First-principles data

At the DFT (PBE) level, MnCs$_2$Te$_2$ [C2/c] shows a maximum atom-resolved spin moment of 4.109 Bohr magnetons.

According to DFT-LDA, the (001) surface of Ti3CN2 [I4/mmm] (12.7 Å film) (remark: doubtful: it includes the strain energy of another functional's geometry) has a surface energy per unit area of 1.59 J/m2.

According to PET-OMat-S (machine-learned potential), the (0001) surface of ilmenite-type ZnTiO3 [R-3] (9.2 Å film) has a surface energy per unit area of 0.51 J/m2.

According to HSE06@PBE, PbSb2O6-type strontium metaantimonate has a computed max. energy gap near E$_F$ of 4.704 eV and a computed E$_{LUMO}$ − E$_{HOMO}$ of 4.704 eV. In the lab, it shows a band gap of 5.0 eV (powder, optical).

At the PBE0@PBE level, the (100) surface of BaHfTe3 [Pnma] (12.0 Å film) shows an E$_{vac}$ − E$_{CBM}$ of 3.73 eV.

According to TPSS, the $\mathrm{C_{B}}$ defect in CaB$_6$ (calcium hexaboride) [Pm-3m] (4.17% C-doped) has a computed E$_{LUMO}$ − E$_{HOMO}$ of 0.000 eV.

According to r2SCAN+rVV10, the (001) surface of rock-salt ZrC [Fm-3m] (14.0 Å film) has a N(E) within ~0.2 eV of E$_F$ of 0.148 states/eV per atom.

At the DFT (r2SCAN) level, the $\mathrm{B_{i}}^{0}$ defect in Ga$_2$BP$_3$ [Cc] (36-site supercell, all Δμ = 0 relative to the elemental phases) (remark: doubtful: it includes the strain energy of another functional's geometry) shows a defect formation enthalpy ΔH$_f$ of 3.67 eV.

According to PET-OMAD-S (machine-learned potential), the $\mathrm{V_{In}}^{0}$ defect (next to 3 As and 1 P) in GaIn$_2$P$_2$As [P3m1] (24-site supercell, all Δμ = 0 relative to the elemental phases) has a defect formation enthalpy ΔH$_f$ of 3.08 eV.

According to RPBE, MgAgN [Pnma] has a V/N of 14.2 Å³/atom.

At the DFT (PBEsol) level, ordered Hg$_{0.5}$Zn$_{0.5}$S [R3m] shows a formation enthalpy of -0.49 eV atom⁻¹.

At the DFT (PBEsol) level, the (010) surface of HfTiN [Cmmm] (3.8 Å film) shows a N(E) within ~0.2 eV of E$_F$ of 0.991 states/eV per atom.

At the DFT (PBE) level, the (100) face of Ga$_2$AlN$_3$ [Imm2] (d$_{slab}$ = 7.9 Å) (remark: doubtful: it includes the strain energy of another functional's geometry) shows a surface energy per unit area of 2.05 J/m2.

According to PET-OMat-S (machine-learned potential), a neutral N vacancy (site 5 of 7) in Hf5ZrTiN7 [Cm] (42-atom cell, from the pure elements) has a defect formation enthalpy ΔH$_f$ of 3.38 eV.

According to RPBE, Zn$_5$Ni$_5$Cd$_2$ [P-3m1] has a N(E) within ~0.4 eV of E$_F$ of 0.698 states/eV per atom.

According to DFT (PBEsol), ordered InP$_{0.75}$As$_{0.25}$ [R3m] (biaxial ε$_∥$ = +1% in (0001) ∥ {111}_cubic) has a unit-cell edge length a of 4.236 Å and a unit-cell edge length c of 40.73 Å.